DFT results

Crystal & Space group & Case & experiment & Functional & Remark & Result \\
\hline
hexagonal Th$_{5}$Pb$_{4}$ & No. 193 & Sn$_\text{Pb}$ center (8-fold site), 1 in 16 & - & SCAN+rVV10 & doubtful: it includes the strain energy of another functional's geometry & ΔE$_{sub}$ -0.30 eV \\
orthorhombic Cd$_{4}$ZnSSe$_{4}$ & No. 44 & - & - & PET-MAD-S 1.6 (machine-learned potential) & - & cell volume per atom 26.8 A^3/atom \\
chalcopyrite AISe & - & - & volume = 27.27 Å³/atom (diffraction) & r2SCAN & - & cell volume per atom 28.1 A^3/atom \\
rhombohedral K$_{2}$TlSbCl$_{6}$ & No. 146 & Cl$_\text{i}^{×}$ center, 30-atom cell, from the pure elements & - & PET-OMat-S (machine-learned potential) & - & ΔE$_{f}$ -0.24 eV \\
HfSnSe$_{4}$ & - & 2D sheet & - & HSE06 & - & electron affinity (EA) 5.99 eV \\
monoclinic Rb$_{2}$CaSn$_{2}$Se$_{4}$(010) & No. 12 & 4.2 Å film & - & PBEsol & - & specific surface energy 0.27 J m-2 \\
In5AlP2As4 & P3m1 & neutral P vacancy (next to 4 In), 48-atom cell & - & HSE06 & - & computed E$_{LUMO}$ − E$_{HOMO}$ 0.000 eV \\
CaMn2Bi2 & P21/m & (010) surface, 6.1 Å film & - & r2SCAN & not the ground state & work function Φ 3.38 eV \\
rhombohedral zinc monoxide & No. 160 & V$_\text{Zn}^{×}$ center (site 2 of 3), 24-atom cell & undoped ZnO (phase not stated): band gap = 3.37 eV (intrinsic ZnO) & HSE06 & - & computed largest E$_{g}$ near the Fermi energy 1.718 eV; computed E$_{LUMO}$ − E$_{HOMO}$ 0.185 eV; net spin magnetization integrated over the cell 2 Bohr magnetons; largest single-site spin moment (m$_{max}$) 0.521 Bohr magnetons \\
SrGe$_{2}$I$_{6}$ & - & Ge$_\text{I}^{×}$ center (next to 1 Ge and 2 Sr) in a sheet, 27-atom cell & - & LDA & - & electron affinity (EA) 5.04 eV \\
orthorhombic CaPtAs & No. 26 & Hf$_\text{Ca}$ center (next to 4 As and 6 Pt), 1 in 8 & - & MS1 & doubtful: it includes the strain energy of another functional's geometry & ΔE$_{sub}$ 0.91 eV \\
tetragonal V$_{8}$Mo(100) & No. 139 & 4.5 Å film & - & HSE06 & - & computed band gap 0.00 eV \\